{"compound": "Ge₆MoWCo₄", "space_group": "#139", "method": "DFT (PBEsol)", "density of states within about 0.4 eV of the Fermi level [states/eV per atom]": 0.835}
{"compound": "D019 Mn₃Ge", "system": "ε_biax = +1.6% in the (0001) plane", "method": "PET-OMat-S (machine-learned potential)", "energy relative to the unstrained cell [meV/atom]": 1.884, "mean in-plane stress, positive in tension [GPa]": 2.322}
{"compound": "IrCsSe₂", "space_group": "#160", "method": "DFT (r2SCAN)", "formation energy [eV per atom]": -0.73}
{"compound": "zircon scandium orthovanadate", "system": "6 GPa", "expt.": "ScVO4 (I41/amd) at ambient pressure: optical gap = 3.49 eV (77 K, lowest band of the luminescence excitation spectrum)", "method": "PBE0+SOC", "theoretical band gap [eV]": 4.97}
{"compound": "Mg₃CdS₂Te₂", "space_group": "#6", "system": "ε_biax = -0.75% in the (001) plane", "method": "DFT (PBEsol)", "lowest optical phonon at the zone centre (negative if imaginary) [cm⁻¹]": 37.16}
{"compound": "ordered Mg₀.₂Cd₀.₈Se", "space_group": "#160", "system": "ε_biax = +1.2% in the (0001) plane", "method": "DFT (PBEsol)", "remark": "without LO-TO splitting", "highest zone-center phonon [cm⁻¹]": 290}
{"compound": "As2TeSeCl2", "space_group": "P-1", "method": "optB88-vdW", "volume [Å³ per atom]": 27.1}
{"compound": "AgRb₂AsF₆", "space_group": "#225", "method": "DFT (PBEsol)", "remark": "without LO-TO splitting", "highest zone-center phonon [cm⁻¹]": 459}
{"compound": "Cd₄Mg₂S₃Se₃", "space_group": "#156", "system": "4.5 GPa", "method": "SevenNet-0 (machine-learned potential)", "volume [Å³ per atom]": 25.0}
{"compound": "GaAl₄Ni", "space_group": "#123", "system": "lattice parameters set to NiAl₄Si values", "method": "DFT (r2SCAN)", "remark": "without LO-TO splitting", "highest zone-center phonon [cm⁻¹]": 348}
{"compound": "Ga2AlB2As5", "space_group": "R3m", "method": "PET-OMat-S (machine-learned potential)", "shear modulus (Hill average) [GPa]": 47.77, "Young's modulus (Hill average) [GPa]": 119.0, "elastic constant C11 [GPa]": 138.4, "elastic constant C12 [GPa]": 42.36, "elastic constant C13 [GPa]": 40.93, "elastic constant C33 [GPa]": 180.1}
{"compound": "KPbIrH6", "space_group": "F-43m", "method": "DFT (r2SCAN)", "volume [Å³ per atom]": 12.7}
{"compound": "SnKP", "space_group": "#160", "method": "r2SCAN+D3(BJ)", "theoretical smallest direct gap [eV]": 1.256}
{"compound": "AuCa₂", "space_group": "#64", "method": "rev-vdW-DF2", "density of states within about 0.2 eV of the Fermi level [states/eV per atom]": 0.803}
{"compound": "rubidium aluminium molybdate", "space_group": "#164", "method": "HSE12s", "theoretical band gap [eV]": 5.63}
{"compound": "scandium orthoniobate", "space_group": "#88", "system": "lattice parameters set to YNbO₄ values", "method": "hybrid DFT (HSE06)", "mean distance to the nearest neighbour [Å]": 1.947, "mean distance from the Sc site to its 8 nearest neighbours [Å]": 2.335}
{"compound": "Au2In3Sb", "space_group": "R3m", "method": "HISS", "density of states within about 0.2 eV of the Fermi level [states/eV per atom]": 0.292}
{"compound": "GaNb₂", "space_group": "#139", "method": "SevenNet-0 (machine-learned potential)", "volume [Å³ per atom]": 17.5}
{"compound": "chromium diselenide", "space_group": "#166", "expt.": "CrSe2 (1H (trigonal prismatic) monolayer, P63/mmc): band gap = 0.75 eV (monolayer, film, nanostructure, scanning tunneling spectroscopy)", "method": "DFT (LDA)", "theoretical band gap [eV]": 0.00}
{"compound": "WCr₃Sb₈", "space_group": "#89", "system": "ε_biax = -3.6% in the (110) plane", "method": "DFT (r2SCAN)", "lattice constant a [Å]": 6.589, "lattice constant c [Å]": 5.763, "density [g/cm³]": 8.736, "mean distance to the nearest neighbour [Å]": 2.832, "shortest distance from Cr to its first shell of neighbours [Å]": 2.831, "longest distance from Cr to its first shell of neighbours [Å]": 2.976}
{"compound": "cubic trisodium antimonide", "system": "+1% uniaxial deformation along [001]", "method": "DFT (LDA)", "energy relative to the unstrained cell [meV/atom]": 0.075, "uniaxial stress, positive in tension [GPa]": 0.094}
{"compound": "CaGeF6", "space_group": "Fm-3m", "method": "DFT (PBEsol)", "electron effective mass [electron masses]": 0.70}
{"compound": "Cu₂MgSiSe₄", "space_group": "#31", "system": "+1.2% uniaxial deformation along [010]", "method": "DFT (PBEsol)", "energy relative to the unstrained cell [meV/atom]": 0.620, "uniaxial stress, positive in tension [GPa]": 0.771}
{"compound": "RuSrBa₂S₆", "space_group": "#148", "method": "DFT (PBEsol)", "remark": "not the ground state", "density of states within about 0.2 eV of the Fermi level [states/eV per atom]": 0.978, "spin polarisation near the Fermi level [%]": 11.49, "largest spin moment on one atom [μB]": 1.144}